## MnFeB2, (100) film, about 7 Å thick (on the ordered crystal's own axes), with V for the outermost Fe
GGA-PBEsol results
calculated E_gap: 0.0 eV

## AlGa3P2As2 (Pm)
GGA-PBEsol results
mean Al–neighbor distance (4 nearest neighbors): 2.403 Å
mean Ga–neighbor distance (4 nearest neighbors): 2.406 Å

## Ti3VO8 (#8)
GGA-PBE results
V/N: 12 Å^3/atom

## (1 0 0) AgCuAl surface (#12), 6.6 Å film
EAM (force field) results
specific surface energy: 1.4 J/m2

## K4AgAuAs2 (#12)
GGA-PBEsol results
ΔHf: -0.4 eV/atom

## Zn2CdO3 (Cmc21), (100) surface, 5.1 Å film
SevenNet-l3i5 (machine-learned potential) results
specific surface energy: 0.9 J/m2

## (1 1 1) Cs2TaCl6 surface (#225), 6.1 Å film
r²SCAN results
remark: doubtful: it includes the strain energy of another functional's geometry
specific surface energy: 0.1 J/m2

## SnGeO4 (#65), neutral V_Ge center, 24-atom cell
r2SCAN+D3(BJ)-ATM results
net magnetic moment of the simulation cell (spin only): 4 μ_B
largest on-site spin moment: 0.521 μ_B

## Cs5Rb6NaO12 (#25)
r²SCAN results
average electron effective mass: 0.90 m0

## TiZrN2 (#123), neutral V_Ti center, 32-atom cell, from the pure elements
r²SCAN results
formation energy E_f: 2.5 eV

## GaAlO3 (R3m), sheet, 1 layer
PBE+D3(BJ) results
calculated E_gap: 1.5 eV
lab value: GaAlO3 (alloy, R-3c): band gap = 6.45 eV (film, XPS energy-loss onset)

## La4Pt4Bi3Sb (P-43m)
r²SCAN results
shear sound speed (polycrystalline): 1.791 km/s
ΘD (elastic): 197.9 K

## Si5C3 (#156)
TPSS results
near-Fermi-level density of states (DOS, window half-width ≈ 0.4 eV): 0.172 states/eV per atom

## SiSn (#40), neutral H_i center, 48-atom cell, Sn-rich
revTPSS results
remark: doubtful: it includes the strain energy of another functional's geometry
formation energy E_f: 0.5 eV

## VWCrN3 (#156)
r²SCAN results
near-Fermi-level density of states (DOS, window half-width ≈ 0.4 eV): 0.647 states/eV per atom

## Na2LiRh3O6 (#12)
GGA-PBE results
bulk modulus B0: 118 GPa